Simulation summary

Task: estimate the HSE06 result for ScYN2 (P3m1).
Answer: theoretical energy gap 2.38 eV

Q: What does revPBE give for YPb2 (Cmce)?
A: The electronic DOS in a window of about ±0.4 eV centered on the Fermi energy is 0.663 states/eV per atom.

Task: estimate the EAM (force field) result for WCo3PtPd3 (P-4m2).
Answer: G_Hill 47.89 GPa, polycrystalline Young's modulus (Hill) 134.1 GPa, elastic constant C11 238.8 GPa, elastic constant C12 219.9 GPa, elastic constant C13 208.0 GPa and elastic constant C33 270.8 GPa

Q: What does PBE give for In2AlP2As (I-4m2)?
A: The theoretical energy gap is 0.94 eV.

Task: estimate the LAK result for RhB (P63/mmc).
Answer: theoretical energy gap 0.00 eV

Task: estimate the PBE result for RhCo (Pm-3m).
Answer: magnetic moment 1.57 μB/atom

Q: What does PBEsol give for aragonite-type NdBO3 (under 3 GPa)?
A: The atomic volume is 11.1 Å³ per atom.
In the lab, NdBO3 (Pnma) at ambient pressure shows a volume of 11.73 Å³/atom (diffraction).

Task: estimate the PBEsol result for Zn2SeTe (P-4m2) (remark: doubtful: it includes the strain energy of another functional's geometry).
Answer: ΔEf -0.50 eV per atom

Task: estimate the PBEsol result for AlN (F-43m) (+1.5% biaxial strain in the (111) plane).
Answer: atomic volume 10.7 Å³ per atom
As measured, unstrained AlN (P63mc) has a volume of 10.43 Å³/atom (diffraction).

Task: estimate the PBEsol result for CdZnS2 (Cm).
Answer: ΔEf -0.71 eV per atom

Q: What does PBE give for AuInSnO4 (Pmc21)?
A: The ΔEf is -1.05 eV per atom.

Q: What does PET-OMat-S (machine-learned potential) give for La2PtSi6 (Amm2) (remark: without LO-TO splitting)?
A: The highest-frequency Γ mode without LO–TO splitting is 441 cm^-1.